{"formula": "tetragonal FeRh4ZnIn2", "sg": "P4/mmm, #123", "xc": "PBEsol", "formation energy per atom [eV atom⁻¹]": -0.32}
{"formula": "Zr4NiGe", "sg": "I422", "xc": "LDA", "remark": "doubtful: it includes the strain energy of another functional's geometry", "formation energy per atom [eV atom⁻¹]": -0.50}
{"formula": "hexagonal YPtSn", "sg": "P-62m, #189", "xc": "LDA", "remark": "doubtful: it includes the strain energy of another functional's geometry", "formation energy per atom [eV atom⁻¹]": -1.15}
{"formula": "monoclinic La2Bi2O4TeSe", "sg": "Pm, #6", "xc": "PBEsol+D3(BJ)", "remark": "doubtful: it includes the strain energy of another functional's geometry", "formation energy per atom [eV atom⁻¹]": -1.99}
{"formula": "monoclinic YAl5N6", "sg": "P2/m, #10", "xc": "r²SCAN", "remark": "doubtful: it includes the strain energy of another functional's geometry", "formation energy per atom [eV atom⁻¹]": -1.39}
{"formula": "hexagonal Sr5CaSe6", "sg": "P-62m, #189", "xc": "MACE-MPA-0 (machine-learned potential)", "formation energy per atom [eV atom⁻¹]": -1.95}
{"formula": "trigonal Sr3Ca3Zn4Ga2", "sg": "P3m1, #156", "xc": "r²SCAN", "formation energy per atom [eV atom⁻¹]": -0.28}
{"formula": "orthorhombic VFe2C", "sg": "Pna21, #33", "xc": "PBEsol", "formation energy per atom [eV atom⁻¹]": -0.25}
{"formula": "orthorhombic Cr3MoFe2", "sg": "Amm2, #38", "xc": "PBEsol", "formation energy per atom [eV atom⁻¹]": 0.08}
{"formula": "triclinic Al2Ga4AsP5", "sg": "P1, #1", "xc": "PBEsol", "formation energy per atom [eV atom⁻¹]": -0.43}
{"formula": "tetragonal Ca3Mg4", "sg": "I4/mmm, #139", "xc": "SevenNet-l3i5 (machine-learned potential)", "formation energy per atom [eV atom⁻¹]": -0.03}
{"formula": "orthorhombic Ti2Pd3", "sg": "Cmcm, #63", "xc": "PBEsol", "formation energy per atom [eV atom⁻¹]": -0.62}
{"formula": "orthorhombic Y6Ru5Ag", "sg": "Immm, #71", "xc": "WC", "remark": "doubtful: it includes the strain energy of another functional's geometry", "formation energy per atom [eV atom⁻¹]": -0.32}
{"formula": "monoclinic Al8P5Bi2As", "sg": "Pm, #6", "xc": "HSE06", "formation energy per atom [eV atom⁻¹]": -0.47}
{"formula": "tetragonal TaCu5", "sg": "P4/mmm, #123", "xc": "HSE06", "remark": "doubtful: it includes the strain energy of another functional's geometry", "formation energy per atom [eV atom⁻¹]": 0.10}
{"formula": "orthorhombic Sc4P3S", "sg": "Cmmm, #65", "xc": "HSE06", "formation energy per atom [eV atom⁻¹]": -1.85}
{"formula": "rhombohedral Sc2GeS", "sg": "R-3m, #166", "xc": "r²SCAN", "formation energy per atom [eV atom⁻¹]": -1.55}
{"formula": "orthorhombic copper indium disulfide (CuInS2)", "sg": "Pna21, #33", "xc": "HSE06", "formation energy per atom [eV atom⁻¹]": -0.64, "measured": "CuInS2 (I-42d): formation enthalpy = -222 kJ/mol (give or take 0.034, from 902 to 1,110 K, by Knudsen-cell mass spectrometry)"}
{"formula": "monoclinic Ir3Rh5Sn4", "sg": "Pm, #6", "xc": "HSE06", "formation energy per atom [eV atom⁻¹]": -0.38}
{"formula": "orthorhombic Ni10Al2Se3S", "sg": "Amm2, #38", "xc": "mBEEF", "remark": "doubtful: it includes the strain energy of another functional's geometry", "formation energy per atom [eV atom⁻¹]": -0.45}
{"formula": "orthorhombic Sr3AgIn", "sg": "Cmcm, #63", "xc": "r²SCAN", "formation energy per atom [eV atom⁻¹]": -0.31}
{"formula": "orthorhombic Ca2Ag2Al5Ga", "sg": "Amm2, #38", "xc": "PBEsol", "formation energy per atom [eV atom⁻¹]": -0.33}
{"formula": "InGa3Se4Te2", "sg": "Cm", "xc": "vdW-DF2", "remark": "doubtful: it includes the strain energy of another functional's geometry", "formation energy per atom [eV atom⁻¹]": -0.40}
{"formula": "hexagonal YRhZn", "sg": "P-62m, #189", "xc": "MACE-MPA-0 (machine-learned potential)", "formation energy per atom [eV atom⁻¹]": -0.71}
{"formula": "K6H4ClF", "sg": "C2/m", "xc": "LDA", "remark": "doubtful: it includes the strain energy of another functional's geometry", "formation energy per atom [eV atom⁻¹]": -1.01}
{"formula": "tetragonal Ni6SiS2", "sg": "I4mm, #107", "xc": "r2SCAN+rVV10", "formation energy per atom [eV atom⁻¹]": -0.43}
{"formula": "orthorhombic HfZr2PtAuNiAl3", "sg": "Imm2, #44", "xc": "PBEsol", "formation energy per atom [eV atom⁻¹]": -0.79}
{"formula": "monoclinic MgAl2GeO6", "sg": "C2/c, #15", "xc": "PBEsol", "formation energy per atom [eV atom⁻¹]": -2.54}
{"formula": "Y2Cu4Al3Ga", "sg": "Amm2", "xc": "r²SCAN", "formation energy per atom [eV atom⁻¹]": -0.43}
{"formula": "tetragonal SrCu2As2", "sg": "P4/nmm, #129", "xc": "HSE06", "remark": "doubtful: it includes the strain energy of another functional's geometry", "formation energy per atom [eV atom⁻¹]": -0.61}
{"formula": "cubic MgPtIn", "sg": "F-43m, #216", "xc": "HSE06", "remark": "doubtful: it includes the strain energy of another functional's geometry", "formation energy per atom [eV atom⁻¹]": -0.69}
{"formula": "monoclinic Pt3Se4Te2", "sg": "Cm, #8", "case": "nanosheet, 1-layer", "xc": "LDA", "remark": "doubtful: it includes the strain energy of another functional's geometry", "formation energy per atom [eV atom⁻¹]": -0.17}